Simulation summary

Compound & Space group & System & Theory & Remark & Computed energy gap [eV] & expt. \\
\hline
FePS3 & C2/m & - & rev-vdW-DF2 & not the ground state; doubtful: the gap is so narrow that the bands may be crossed or inverted & 0.11 & - \\
GaScO₃ & No. 12 & - & DFT (PBE) & - & 3.58 & - \\
Al₂PSb & No. 160 & -1% biaxial strain parallel to (101̄0) & DFT (PBEsol) & - & 0.31 & - \\
CsAu3Se2 & P-3m1 & -0.75% biaxial strain in the (10-10) plane & GW (G₀W₀@PBE) & - & 1.97 & - \\
MnCa₃O₄ & No. 12 & - & r2SCAN meta-GGA & - & 2.12 & - \\
MoCrO₆ & No. 127 & - & revTPSS & - & 0.00 & - \\
L12 Zn₃Mn & - & lattice fixed to that of VZn₃ & PBE+SOC & - & 0.00 & - \\
Al₂In₅N₇ & No. 5 & -0.8% biaxial strain parallel to (001) & DFT (PBEsol) & - & 0.57 & - \\
Al₂GaP₃ & No. 8 & +1.5% uniaxial deformation along [001] & PBE0@PBE & - & 2.97 & - \\
Zr₂HfSiO₈ & No. 12 & -2% uniaxial deformation along [100] & HSE06@PBE & - & 4.47 & - \\
NaCl-type NaI & - & -3% uniaxial deformation along [111] & HSEsol & - & 4.54 & unstrained NaI (Fm-3m): band gap 5.9 eV (300 K, Tl-activated scintillator) \\
AgCd2CCl & Imma & Cm order & HSE06@PBE & - & 2.05 & - \\
TiZrCaBaO₆ & No. 216 & - & DFT (PBE) & - & 2.39 & - \\
AlB₃N₂P₂ & No. 187 & lattice fixed to that of GaB₃N₂P₂ & rev-vdW-DF2 & doubtful: the gap is so narrow that the bands may be crossed or inverted & 0.12 & - \\
AlCu₂Ni & No. 216 & pressure: 1.5 GPa & DFT (PBEsol) & - & 0.00 & - \\
Al₂GaN₃ & No. 36 & (001) biaxial strain, ε∥ = -2.4%, ε⊥ = 0 & HSE06@PBE & - & 5.05 & Al2GaN3 (alloy, P63mc): band gap 4.87 eV (film, optical transmittance and reflectance) \\
Ti₂LaNaO₆ & No. 121 & -1.2% biaxial strain parallel to (001) & MS2 & - & 2.53 & - \\
AlFeBi₂O₆ & No. 225 & - & DFT (PBE) & - & 0.00 & - \\
InLiO₂ & No. 141 & -1.2% biaxial strain parallel to (001) & DFT (PBE) & - & 1.73 & unstrained InLiO2 (tetragonal, I41/amd): band gap 4.0 eV (powder, UV-vis diffuse reflectance) \\
SnCsIBr₂ perovskite & No. 123 & -2% uniaxial deformation along [110] & DFT (PBEsol) & doubtful: the gap is so narrow that the bands may be crossed or inverted & 0.02 & unstrained SnCsIBr2 (alloy, Pm-3m): band gap 1.62 eV (diffuse reflectance) \\
SnSSe & P-3m1 & -0.8% biaxial strain in the (0001) plane & PBE0@PBE & - & 2.09 & SnSSe (alloy, P-3m1): band gap 1.59 eV (nanostructure, diffuse reflectance) \\
Bi₂TiCd & No. 160 & - & HSE06 hybrid DFT & - & 0.33 & - \\
Al₃GaIn₂N₆ & No. 156 & pressure: 10 GPa & HSE06@PBE & - & 2.30 & - \\
cubic perovskite AlYO₃ & - & - & HSE06@PBE & - & 4.71 & - \\